{"compound": "cubic NbIrCo4", "space_group": "No. 216", "system": "Ni_Co, 1 in 16", "method": "DFT (r2SCAN)", "substitution energy [eV]": 0.08}
{"compound": "tetragonal NiCu8", "space_group": "No. 139", "method": "DFT (PBEsol)", "density of states within about 0.4 eV of the Fermi level [states/eV per atom]": 0.360}
{"compound": "orthorhombic Pt2Cu", "space_group": "No. 62", "system": "(001) slab, 16.2 Å film", "method": "DFT (r2SCAN)", "density of states within about 0.2 eV of the Fermi level [states/eV per atom]": 0.853}
{"compound": "monoclinic WMo3Se7Te", "space_group": "No. 6", "system": "neutral Vac_Mo (next to 6 Se), 24-atom cell", "method": "DFT-LDA", "remark": "doubtful", "net spin moment of the cell [μB]": 0.035}
{"compound": "Na2Tl3Br5", "space_group": "C2/m", "system": "(100) surface, 12.7 Å film", "method": "DFT (PBEsol)", "ionization potential [eV]": 5.62}
{"compound": "orthorhombic Cs3RbGe2Cl6Br2", "space_group": "No. 38", "method": "DFT (PBEsol)", "formation energy [eV per atom]": -1.54}
{"compound": "NaAlPo2", "space_group": "I4/mcm", "system": "(101) surface, 10.7 Å film", "method": "WC", "remark": "doubtful: it includes the strain energy of another functional's geometry", "surface energy [J/m²]": 0.40}
{"compound": "TaCu3Zn2", "space_group": "P4/mmm", "method": "HISS", "density of states within about 0.4 eV of the Fermi level [states/eV per atom]": 0.301}
{"compound": "tetragonal CaZrV2O8", "space_group": "No. 119", "method": "SevenNet-l3i5 (machine-learned potential)", "elastic constant C44 [GPa]": 38.32, "Poisson's ratio (Hill average)": 0.340, "longitudinal speed of sound in a polycrystal [km/s]": 7.100, "transverse speed of sound in a polycrystal [km/s]": 3.496, "elastic Debye temperature [K]": 495.1}
{"compound": "orthorhombic CuFeCoGe2", "space_group": "No. 51", "method": "DFT (r2SCAN)", "density of states within about 0.4 eV of the Fermi level [states/eV per atom]": 0.565}
{"compound": "Cd3SnSe4", "space_group": "I-42m", "system": "Tl substituting for Sn, 1 in 4", "method": "hybrid DFT (HSE06)", "remark": "doubtful: it includes the strain energy of another functional's geometry", "substitution energy [eV]": 0.02}
{"compound": "Ca3Mg2Ag", "space_group": "P4/mmm", "system": "In substituting for Mg, 1 in 8", "method": "r2SCAN+rVV10", "density of states within about 0.4 eV of the Fermi level [states/eV per atom]": 0.688}
{"compound": "tetragonal Hf5Fe4Pd", "space_group": "No. 123", "method": "HLE17", "density of states within about 0.2 eV of the Fermi level [states/eV per atom]": 0.487}
{"compound": "rhombohedral Ru2Co5", "space_group": "No. 166", "system": "(0001) slab, 14.2 Å film", "method": "DFT (r2SCAN)", "surface energy [J/m²]": 2.43}
{"compound": "tetragonal ZrRhAg2", "space_group": "No. 139", "system": "(100) slab, 7.6 Å film", "method": "DFT (r2SCAN)", "mean distance to the nearest neighbour [Å]": 2.656, "distance between the film's outermost nuclei [Å]": 6.037, "shortest distance between two atoms [Å]": 2.527}
{"compound": "orthorhombic Ba3In2Sn3", "space_group": "No. 63", "method": "DFT (PBEsol)", "formation energy [eV per atom]": -0.63}
{"compound": "rhombohedral Ta2BSe2", "space_group": "No. 166", "system": "two-dimensional (2D) nanosheet, 3 layers", "method": "rVV10", "remark": "doubtful", "cleavage energy [J/m²]": 0.53}
{"compound": "cubic Sc2Ni", "space_group": "No. 227", "system": "Fe_Ni, 1 in 8", "method": "DFT (r2SCAN)", "lattice constant a [Å]": 12.05, "mean distance from the doped site to its 12 nearest neighbours [Å]": 2.843, "change in volume per atom [%]": -0.428}
{"compound": "cubic Pd7Au", "space_group": "No. 225", "method": "rev-vdW-DF2", "density of states within about 0.4 eV of the Fermi level [states/eV per atom]": 1.604}
{"compound": "tetragonal Mg2ZrRh", "space_group": "No. 99", "system": "(110) slab, 4.6 Å film", "method": "DFT (r2SCAN)", "surface energy [J/m²]": 1.20}
{"compound": "tetragonal SrMgAg", "space_group": "No. 129", "method": "r2SCAN+SOC", "remark": "doubtful: it includes the strain energy of another functional's geometry", "formation energy [eV per atom]": -0.22}
{"compound": "NaAlSe2", "space_group": "I-42d", "method": "DFT-LDA", "volume [Å³ per atom]": 24.7, "experiment": "NaAlSe2 (C2/c): volume = 24.88 Å³/atom (diffraction)"}
{"compound": "cubic H8N2ClF", "space_group": "No. 216", "method": "vdW-DF3-opt2", "formation energy [eV per atom]": -0.76}
{"compound": "YbPdBi", "space_group": "F-43m", "system": "(110) surface, 9.4 Å film", "method": "v2-sregTM", "work function [eV]": 3.84}
{"compound": "Sr2CuZn7", "space_group": "C222", "system": "Li substituting for Zn (site 4 of 5), 1 in 21", "method": "DFT (r2SCAN)", "substitution energy [eV]": 0.49}
{"compound": "Co2Zr3Si4", "space_group": "C2/m", "system": "Hf substituting for Zr (13-fold site), 1 in 9", "method": "optB88-vdW", "remark": "doubtful: it includes the strain energy of another functional's geometry", "substitution energy [eV]": 0.03}
{"compound": "SrIrRh2Ga4", "space_group": "R-3m", "method": "PET-MAD-S 1.6 (machine-learned potential)", "lowest optical phonon at the zone centre (negative if imaginary) [cm⁻¹]": 81.40}
{"compound": "hexagonal Ti6CuGa2", "space_group": "No. 189", "system": "neutral Vac_Ti (13-fold site), 27-atom cell, from the pure elements", "method": "r2SCAN+D3(BJ)-ATM", "formation energy [eV]": 3.03}
{"compound": "tetragonal Mn4RhCo3", "space_group": "No. 139", "method": "DFT (PBEsol)", "lowest optical phonon at the zone centre (negative if imaginary) [cm⁻¹]": 176.7}
{"compound": "Ti3Ni4", "space_group": "R-3", "method": "r2SCAN+rVV10", "density of states within about 0.4 eV of the Fermi level [states/eV per atom]": 0.777}
{"compound": "SrInAlS4", "space_group": "P4/nbm", "method": "hybrid DFT (HSE06)", "volume [Å³ per atom]": 25.6}
{"compound": "Ca2MnI6", "system": "neutral Mn_Ca in a sheet, 36-atom cell", "method": "DFT (r2SCAN)", "ionization potential [eV]": 6.45}